PET-OMAD-S (machine-learned potential) predicts that the (100) surface of TiMoGe2Si2 [C2] (8.4 Å film) has a surface energy of 1.68 J/m2. HSE06 gives a 2D sheet of FeS (remark: doubtful: this k-mesh is coarse for a metal) an electron work function of 4.85 eV. r2SCAN+rVV10 predicts that a 2D sheet of BiSbTe$_3$ has a calculated largest spacing between adjacent energy levels near the Fermi level of 1.042 eV and a calculated energy gap between occupied and unoccupied states of 1.042 eV. PBE predicts that an InGa$_2$Al$_3$Sb$_6$(100) slab [C2, #5] (20.0 Å film) has a surface energy of 0.53 J/m2. optB88-vdW gives a neutral $\mathrm{Va_{S}}$ center (next to 3 W) in WMoS$_4$ [P$\bar{6}$m2, #187] (under +2.25% of biaxial strain in the (0001) plane, 24-atom cell, from the pure elements) a formation energy of 3.60 eV. As measured, NiSi (Pnma) has a formation enthalpy of -85.3 kJ/mol (298 K). r2SCAN predicts that B20 NiSi [P213] (remark: doubtful: it includes the strain energy of another functional's geometry) has a formation energy per atom of -0.36 eV/atom. PET-OMAD-S (machine-learned potential) gives a neutral $\mathrm{Pd_{P}}$ center in Pd$_5$InP [P4/mmm, #123] (28-atom cell, from the pure elements) a formation energy of 4.04 eV. PBE+D3(BJ) gives a sheet of 1T-HfS2 [P-3m1] (1 layer) a valence band maximum below the vacuum level of 6.35 eV. PBEsol predicts that In$_5$P$_3$As$_2$ [R3m, #160] has a formation energy per atom of -0.19 eV/atom. In experiments on MoO3 (Pnma), the band gap is 2.9 eV (crystalline). HSE06@PBE gives MoO$_3$-II [P2$_1$/m, #11] a calculated energy gap of 3.35 eV. r2SCAN predicts that K3NaIn4Te8 [P422] has a reciprocal of the direction-averaged inverse hole effective mass of 0.604 mₑ and an excess enthalpy over a mechanical mixture of I4/mcm KInTe$_2$ and I4/mcm NaInTe$_2$ of 3.022 meV per atom. LDA gives a neutral Ru vacancy in RuPtGeSi [P21] (32-atom cell) a calculated energy gap between occupied and unoccupied states of 0.000 eV. PBE predicts that the (010) surface of Ti3WCN [Imm2] (4.3 Å film) has an electron work function of 3.49 eV. PBEsol+SOC gives rhombohedral Sb (remark: doubtful) a D(E) averaged from about 0.2 eV below to about 0.2 eV above E$_F$ of 0.072 states/eV per atom. Measurements on Cu2SnS3 (Cc) find an ionisation energy of 5.18 eV (powder, photoemission yield spectroscopy). PBE gives a Cu$_2$SnS$_3$(010) slab [Cc, #9] (17.2 Å film) a valence band maximum below the vacuum level of 4.87 eV. LDA gives a neutral Pd vacancy (12-fold site) in Pt3Pd2Ni3Si4 [Pm] (24-atom cell, from the pure elements) (remark: doubtful: it includes the strain energy of another functional's geometry) a formation energy of 2.08 eV. PW91 gives a RuRh(11$\bar{2}$0) slab [R$\bar{3}$m, #166] (5.3 Å film) a D(E) averaged from about 0.2 eV below to about 0.2 eV above E$_F$ of 1.523 states/eV per atom. In experiments on CdGeP2 (chalcopyrite, I-42d), the electron affinity is 3.98 eV. LDA gives a CdGeP$_2$(11$\bar{2}$0) slab [R3m, #160] (4.0 Å film) an electron affinity χ of 4.50 eV. CHGNet 0.3.0 (machine-learned potential) gives a rock-salt PbTe(001) slab (9.7 Å film) a surface energy of 0.08 J/m2. LDA gives YScN$_2$ [P$\bar{1}$, #2] an a-axis lattice constant of 3.283 angstrom, a cell length b of 5.697 angstrom and a lattice parameter c of 8.674 angstrom. WC gives a rutile-type WO$_2$(100) slab (10.0 Å film) a surface energy of 1.88 J/m2. PBEsol predicts that the (11-20) surface of Cu2GaInO4 [P-3m1] (6.3 Å film) has a valence band maximum below the vacuum level of 4.91 eV. optB88-vdW gives a neutral W-on-Te antisite (next to 3 W) in NbWSe2Te2 [P3m1] (24-atom cell) a D(E) averaged from about 0.4 eV below to about 0.4 eV above E$_F$ of 0.598 states/eV per atom. optB86b-vdW predicts that the (100) surface of YVO4 [I41/amd] (3.6 Å film) has a valence band maximum below the vacuum level of 7.16 eV. r2SCAN predicts that the (110) surface of TaNbC2 [P4/mmm] (6.6 Å film) (remark: doubtful) has a D(E) averaged from about 0.2 eV below to about 0.2 eV above E$_F$ of 0.374 states/eV per atom. Experiment gives undoped Al2O3 (α, R-3c) a band gap of 8.7 eV (single crystal). r2SCAN predicts that V substituting for Al in α-Al2O3 [R-3c] (1 in 16) has a calculated largest spacing between adjacent energy levels near the Fermi level of 2.606 eV and a calculated energy gap between occupied and unoccupied states of 1.130 eV. vdW-DF-cx predicts that a FeB-type TiSi(100) slab [Pnma, #62] (6.5 Å film) (remark: doubtful) has a D(E) averaged from about 0.2 eV below to about 0.2 eV above E$_F$ of 0.582 states/eV per atom. Experimentally, InP (F-43m) has a volume of 25.27 Å³/atom (diffraction). PBEsol predicts that cubic InP [F$\bar{4}$3m, #216] has a cell volume per atom of 25.4 Å³ per atom. PBEsol predicts that a BaSi$_2$(11$\bar{2}$0) slab [P6/mmm, #191] (6.2 Å film) has a mean nearest-neighbor separation of 2.734 angstrom, a film thickness measured between the outermost atomic centers of 4.790 angstrom and a shortest interatomic distance of 2.382 angstrom. PBE gives Sc3InN4 [Pm-3m] a Hill shear modulus of 127.5 GPa, a Hill Young's modulus E$_H$ of 310.4 GPa, an excess enthalpy over a mechanical mixture of Fm$\bar{3}$m InN and Fm$\bar{3}$m ScN of 60.91 meV per atom, a Poisson's ratio (Hill) of 0.217, a polycrystalline P-wave velocity of 8.177 km s⁻¹ and a polycrystalline transverse sound velocity of 4.915 km s⁻¹. LDA predicts that a neutral Ru vacancy in LaRu2Si2 [I4/mmm] (25-atom cell, from the pure elements) (remark: doubtful: it includes the strain energy of another functional's geometry) has a formation energy of 2.69 eV. r2SCAN gives a CoAuSe$_4$(010) slab [P2$_1$/c, #14] (12.0 Å film) a D(E) averaged from about 0.2 eV below to about 0.2 eV above E$_F$ of 0.449 states/eV per atom, a spin polarisation near the Fermi level of 0.14 % and a max. atomic spin moment m$_s$ of 1.511 μ_B.